First-principles data

Q: What does HSE06 give for Sc<sub>3</sub>SbO<sub>7</sub> [Cmcm]?
A: The total magnetic moment per atom is 0.0 μ_B/atom.

Task: estimate the r²SCAN, with independent particles result for NiRhSn4 [P4/mmm].
Answer: optical constant k of the film at 193 nm 2.18, refractive index n of the film at 193 nm 1.17 and thickness needed to block 193 nm light to OD 3 51 nm

Task: estimate the HSE06 result for InAlSe2 [I4/mcm].
Answer: calculated direct band gap 0.43 eV, ρ 4.76 g cm⁻³ and energy relative to the most stable decomposition products 37 meV per atom

Task: estimate the r²SCAN, of the electrons alone, at long wavelengths result for Cs<sub>2</sub>HfB<sub>2</sub>O<sub>6</sub> [R-3m].
Answer: optical birefringence 0.141 and refractive index 1.744

Task: estimate the r²SCAN result for BiLaBa<sub>2</sub>O<sub>6</sub> [C2/m].
Answer: ΔH<sub>f</sub> -2.6 eV/atom

Task: estimate the r²SCAN+rVV10 result for Sn<sub>3</sub>NaSe<sub>4</sub> [Cmmm].
Answer: plasma frequency along the a axis 2.91 eV, ω<sub>p</sub>,b 2.60 eV, intraband plasma frequency for c-axis polarisation 3.02 eV and free-carrier plasma frequency along the direction where it is highest 3.02 eV

Task: estimate the r²SCAN result for BeRhSr [P4/nmm].
Answer: λ⟨ω²⟩ (r2SCAN, with any SOC correction) 136 meV² and r2SCAN logarithmically averaged phonon energy ħω_log, with the spin-orbit coupling correction if any 15.1 meV

Q: What does r²SCAN+rVV10 give for Mg3Al2Se6 [R-3m] (temperature: 300)?
A: The r2SCAN-BTE orientationally averaged lattice thermal conductivity at 300 K in the isotopically pure limit is 5.14 W m⁻¹ K⁻¹, the four-phonon scattering fraction for heat-carrying modes at 300 K from the Boltzmann transport equation with r2SCAN is 7.6 % and the r2SCAN BTE mean free path Λ<sub>50</sub> at 50% thermal conductivity accumulation at 300 K is 27.2 nm.

Task: estimate the r²SCAN+rVV10 result for As<sub>3</sub>Te<sub>2</sub> [R-3m].
Answer: ρ 6.14 g cm⁻³, energy relative to the most stable decomposition products 72 meV per atom, cohesive energy E<sub>c</sub> 2.77 eV/atom and total density of states (TDOS) at E<sub>F</sub> 0.38 per eV per atom

Task: estimate the MPB, on r²SCAN+rVV10 with the gap of G₀W₀@r²SCAN result for ThBa₂S₆ [P4₂/nmc] (gap: G0W0).
Answer: short-wavelength limit of anomalous group-velocity dispersion in a waveguide 658 nm

Task: estimate the r²SCAN result for Cu₂SmGe₂ [I4/mmm].
Answer: cell volume per atom 17 Å³ per atom

Q: What does HSE06 give for Cd<sub>2</sub>MgO<sub>3</sub> [Cmc2<sub>1</sub>]?
A: The total magnetic moment per atom is 0.0 μ_B/atom.

Q: What does r²SCANh give for cubic double perovskite NbAlSr<sub>2</sub>O<sub>6</sub>?
A: The optical permittivity ε<sub>opt</sub> is 4.06, the lowest zone-centre optical mode frequency is 55 cm-1 and the highest zone-centre phonon wavenumber with the longitudinal-optical (LO) correction is 864 cm-1.

Task: estimate the r²SCAN result for alpha-ThC<sub>2</sub>.
Answer: cell volume per atom 16 Å³ per atom
When ThC2 (C2/c) is measured, the volume is 14.69 Å³/atom (diffraction).

Task: estimate the r²SCAN result for AlCo<sub>3</sub>Ti<sub>3</sub> [Cmcm].
Answer: total magnetic moment per atom 0.0 μ_B/atom

Task: estimate the r²SCAN, with independent particles result for Mg2Pd4AlSn [R-3m].
Answer: optical constant k of the film at 248 nm 1.95 and refractive index n of the film at 248 nm 1.67

Q: What does r²SCAN+rVV10 give for ZrOTe [P4/nmm]?
A: The ρ is 6.53 g cm⁻³, the energy relative to the most stable decomposition products is 21 meV per atom and the cohesive energy E<sub>c</sub> is 6.19 eV/atom.

Q: What does r²SCAN give for Mn₆GdGe₆ [P6/mmm]?
A: The maximum local magnetic moment is 7.23 μB, the saturation magnetisation μ_0M_s is 0.36 T, the abs((N_↑ − N_↓)/(N_↑ + N_↓)) at E<sub>F</sub> is 26 % and the energy advantage of parallel spin alignment over the best alternative arrangement is -48 meV per magnetic atom.

Q: What does r²SCAN give for the (100) surface of InNiTm<sub>4</sub> [F-43m] (no spin)?
A: The surface energy γ is 1.3 J m-2.

Q: What does r²SCAN give for Er2Be2GeO7 [P-421m]?
A: The ρ is 6.99 g cm⁻³ and the energy relative to the most stable decomposition products is -6 meV per atom.

Q: What does r²SCAN give for the (100) surface of SrTe<sub>3</sub>O<sub>8</sub> [P4<sub>2</sub>/m] (remark: may be polar)?
A: The surface energy γ is 0.8 J m-2.

Q: What does Ziman's formula (on r²SCAN's electron-phonon coupling, with PBEsol's spin-orbit correction) give for Zr<sub>2</sub>BiO<sub>2</sub> [I4/mmm]?
A: The (1/ρ)(dρ/dT) of the phonon-limited resistivity at 300 K in r2SCAN with any SOC correction is 0.400 % per K.

Q: What does strained cells' levels (r²SCAN, without spin-orbit coupling) give for chalcopyrite InAgS<sub>2</sub> [I-42d]?
A: The electron deformation potential is 4.2 eV.

Q: What does r²SCAN give for RhPrCa<sub>2</sub> [Cmcm]?
A: The shear modulus is 17 GPa and the modulus of elasticity is 43 GPa.

Task: estimate the r²SCAN result for W<sub>2</sub>InCuO<sub>8</sub> [C2/c].
Answer: cell volume per atom 12 Å³ per atom
Experimentally, it has a volume of 11.68 Å³/atom (diffraction).

Task: estimate the r²SCAN result for the (101) surface of Nb<sub>2</sub>Ca<sub>3</sub>O<sub>8</sub> [I4<sub>1</sub>/a].
Answer: ionization potential 6.4 eV

Task: estimate the r²SCAN result for OsAl2 [I4/mmm].
Answer: ρ 9.79 g cm⁻³, energy relative to the most stable decomposition products -87 meV per atom and cohesive energy E<sub>c</sub> 5.73 eV/atom

Task: estimate the r²SCAN result for Zr<sub>2</sub>Dy [Cmcm].
Answer: ρ 7.40 g cm⁻³, energy relative to the most stable decomposition products 54 meV per atom and total density of states (TDOS) at E<sub>F</sub> 0.87 per eV per atom

Q: What does r²SCAN give for orthorhombic AlPdHo?
A: The spin polarization of the current (negative for minority spin) is 0.00 %, the ω<sub>p</sub>,min over all directions is 2.86 eV, the free-carrier plasma frequency along the direction where it is highest is 4.14 eV, the resistivity–MFP product is 19.7 10⁻¹⁶ Ω m², the ρλ along the best axis is 15.9 10⁻¹⁶ Ω m² and the ρ<sub>0λ</sub> along the worst transport axis is 26.7 10⁻¹⁶ Ω m².

Task: estimate the r²SCAN+rVV10 result for the (100) surface of CdMgSe<sub>2</sub> [Pmn2<sub>1</sub>].
Answer: surface energy γ 0.6 J m-2

Q: What does r²SCAN give for rock-salt YAs?
A: The ΔH<sub>f</sub> is -1.8 eV/atom.
In experiments on it, the formation enthalpy is -77.4 kcal/mol (NaCl structure).

Q: What does Boltzmann equation in PET-MAD, on a structure that the potential relaxed and DFT didn't, with Sc's mass set to 88.9 give for zircon-type VScO<sub>4</sub> [I4<sub>1</sub>/amd] (temperature: 300, grain: 20, mass of: Sc, mass: 88.9)?
A: The relative coherence contribution to the lattice thermal conductivity at 300 K (BTE, machine-learned potential, mass of one element modified) is 17.06 %, the 4ph share of the total scattering rate of heat-carrying phonons at 300 K (phonon BTE with an ML potential, mass substitution on one element) is 11.2 %, the phonon mean free path at 50% cumulative lattice thermal conductivity at 300 K (BTE, machine-learning potential, one element's mass changed) is 3.6 nm, the κ<sub>lat</sub>(300 K) along the a axis from the BTE with MLIP force constants and mass substitution on one element is 3.17 W m⁻¹ K⁻¹, the MLIP-based phonon thermal conductivity in the b direction at 300 K from Boltzmann transport theory with one element's mass artificially altered is 3.17 W m⁻¹ K⁻¹ and the lattice thermal conductivity along the c axis at 300 K (BTE, machine-learning potential) with the atomic mass of one element changed is 3.76 W m⁻¹ K⁻¹.